1. hcp nickel: PBEsol density of electronic states g(E) within roughly 0.2 eV on either side of the Fermi level 1.998 states/eV per atom, Fermi velocity averaged over the Fermi surface 2.137 10⁵ m/s, spin polarization near the Fermi level -83.10 %, largest on-site spin moment 0.631 μ_B [measured: Ni (Fm-3m): ordered moment 0.6 μB (for Ni, reduced to saturation at 0 K)]